## 4H-SiC (space group P63mc)
PBE+D3 results
atomic volume: 10.4 A^3/atom
lab value: SiC (R3m): volume 10.33 Å³/atom (diffraction)

## trigonal InGaN2 (space group #156), biaxial ε∥ = +1%, (10-10) plane
optB88-vdW results
atomic volume: 14.3 A^3/atom

## tetragonal CaNi2Si2 (space group #139)
PBE results
atomic volume: 15.4 A^3/atom

## orthorhombic Ta3VO10 (space group #38)
PET-MAD-S 1.6 (machine-learned potential) results
atomic volume: 16.3 A^3/atom